[PBE+D3(BJ)] Sc2Te3 (R-3m): cell parameter a = 4.062 angstrom, lattice parameter c = 29.85 angstrom
[GGA-PBEsol] cinnabar HgTe (P3121), As substituting for Te, 1 in 12: cell parameter a = 4.494 angstrom, lattice parameter c = 10.04 angstrom, mean dopant–neighbour distance over the 4 closest atoms = 2.657 angstrom, change in cell volume per atom = -1.786 %
[LDA] In5BN6 (P31m), Cd incorporated on the In sublattice (site 2 of 2), site fraction 1/15: cell parameter a = 5.797 angstrom, lattice parameter c = 5.384 angstrom, mean dopant–neighbour distance over the 4 closest atoms = 2.281 angstrom, change in cell volume per atom = 0.126 %
[r²SCAN] Ta4NbC5 (R-3m), B incorporated on the C sublattice (site 2 of 3), 20% B-doped: cell parameter a = 3.177 angstrom, lattice parameter c = 38.97 angstrom, mean dopant–neighbour distance over the 6 closest atoms = 2.270 angstrom, change in cell volume per atom = 1.637 %
[GGA-PBEsol] SiGe2 (P3m1), Ga incorporated on the Si sublattice (next to 4 Si), 8.33% Ga-doped: cell parameter a = 3.972 angstrom, lattice parameter c = 19.36 angstrom, mean dopant–neighbour distance over the 4 closest atoms = 2.429 angstrom, change in cell volume per atom = 0.438 %
[GGA-PBE] Y3Sc2In3N8 (Pm), Ti incorporated on the Sc sublattice (site 2 of 2), site fraction 1/4: cell parameter a = 6.373 angstrom, lattice parameter b = 3.678 angstrom, lattice parameter c = 11.18 angstrom, mean dopant–neighbour distance over the 4 closest atoms = 2.007 angstrom, change in cell volume per atom = -0.249 %
[GGA-PBEsol] Heusler Co2MnGa: cell parameter a = 5.629 angstrom; vs measured: a = 5.77 Å (L21 full Heusler, 300 K, powder XRD)
[GGA-PBE] NaAgSn (P6_3/mmc): cell parameter a = 4.981 angstrom, lattice parameter c = 6.437 angstrom